| compound | symmetry | system | functional | result | expt. |
|---|---|---|---|---|---|
| monoclinic HgAu$_2$SeS | Cm | - | r2SCAN+rVV10 | volume 24.1 Å³/atom | - |
| cubic LiFeCoGe | F$\bar{4}$3m | - | DFT-r2SCAN | largest atomic moment 2.99 μB; magnetisation 1.00 T; size of the spin polarisation at Fermi level 100 %; lead of parallel spins over the best other order 130 meV per magnetic atom | - |
| UNi | P63/mmc | - | DFT-r2SCAN | energy of formation -0.03 eV/atom | - |
| K5TlO4 | Pmmn | - | DFT-r2SCAN | net moment 0.00 μB/atom | - |
| hexagonal BaPd$_5$ | P6/mmm | - | DFT-r2SCAN | density 9.58 g/cm³; cohesive energy 4.12 eV/atom; states at Fermi level 0.91 per eV per atom | density = 9.66 g/cm³ (CaCu5 type, X-ray density, X-ray powder diffraction) |
| tetragonal CsPb2Br5 | I4/mcm | - | r2SCANh | computed least direct gap 4.28 eV; density 5.57 g/cm³ | - |
| tetragonal Gd$_6$Mg$_2$Zn | I4/mmm | - | DFT-PBE | volume 29.0 Å³/atom | - |
| tetragonal Be$_3$As$_2$ | I$\bar{4}$2d | - | DFT-HSE06 | computed least direct gap 1.12 eV | - |
| cubic Rb$_4$CdI$_6$ | Im$\bar{3}$m | - | r2SCAN+rVV10 | computed band gap 2.71 eV | - |
| rhombohedral Be$_2$(BO$_3$)F | R$\bar{3}$c | - | DFT-r2SCAN | electronic permittivity by r2SCAN 2.21 | - |
| orthorhombic EuHfS$_3$ | Pnma | - | DFT-r2SCAN | net moment 0.00 μB/atom | - |
| orthorhombic TlPb$_2$LuS$_4$ | Cmmm | - | r2SCAN+rVV10 | shear modulus 32 GPa; Young's modulus 82 GPa | - |
| rhombohedral Mg$_4$VO$_5$ | R$\bar{3}$m | - | DFT-r2SCAN | density 4.04 g/cm³; energy above competing phases 4 meV/atom; cohesive energy 5.40 eV/atom | - |
| orthorhombic KCu$_2$F$_7$ | Immm | - | DFT-r2SCAN | net moment 0.00 μB/atom | - |
| cubic Cs$_3$LaF$_6$ | Fm$\bar{3}$m | - | DFT-PBE | density 3.88 g/cm³; energy above competing phases 20 meV/atom; cohesive energy 4.57 eV/atom | - |
| orthorhombic CrNi$_3$B$_5$ | Cmcm | - | DFT-r2SCAN | net moment 0.00 μB/atom | - |
| monoclinic KCo$_2$O$_3$ | Cc | - | r2SCAN+U+rVV10 | density 4.08 g/cm³; energy above competing phases 30 meV/atom | - |
| rhombohedral Cr$_4$B$_6$O$_{15}$ | R3 | - | r2SCAN+U | energy of formation -2.54 eV/atom | - |
| tetragonal NaMgSb | P4/nmm | - | DFT-HSE06 | computed least direct gap 1.72 eV | - |
| cubic K$_3$SbS$_4$ | I$\bar{4}$3m | non-spin-polarized | DFT-PBE | volume 30.4 Å³/atom | K3SbS4 (Cmc21): volume = 29.12 Å³/atom (diffraction) |
| orthorhombic Mo$_2$SiS | Imm2 | non-spin-polarized | DFT-PBE | bulk modulus 199 GPa | - |
| monoclinic TeO$_2$ | P2$_1$ | - | DFT-r2SCAN | density 5.56 g/cm³; energy above competing phases 18 meV/atom; cohesive energy 3.69 eV/atom | TeO2 (P41212): cohesive energy = 3.57 eV per atom (heats of formation); TeO2 (tetragonal 422, P41212): density = 5.99 g/cm³ |
| CsLuO2 | I-42d | - | r2SCANh | net moment 0.00 μB/atom | - |
| CaWMoO₇ | #1 | - | DFT-r2SCAN | energy of formation -2.52 eV/atom | - |
| Ag2Al4Te7 | C2 | - | DFT-HSE06 | computed band gap 2.25 eV | - |
| orthorhombic AlOI | Pca2$_1$ | - | r2SCAN+rVV10 | computed least direct gap 2.25 eV | - |
| monoclinic CuCoSe$_2$Br$_4$ | Cc | - | r2SCAN+rVV10 | volume 24.8 Å³/atom | - |
| hexagonal TaNbS$_2$ | P$\bar{6}$m2 | - | DFT-r2SCAN | net moment 0.00 μB/atom | - |
| Mn2VWO6 | P1 | - | r2SCAN+U | volume 11.3 Å³/atom | - |
| tetragonal Be$_3$Al$_2$P$_4$ | I$\bar{4}$2m | - | DFT-r2SCAN | net moment 0.00 μB/atom | - |
| trigonal BaMg$_2$Bi$_2$ | P$\bar{3}$m1 | - | r2SCAN+rVV10 | net moment 0.00 μB/atom | - |
| orthorhombic LuVF$_6$ | Imma | - | r2SCAN+U | density 3.43 g/cm³; energy above competing phases 65 meV/atom | - |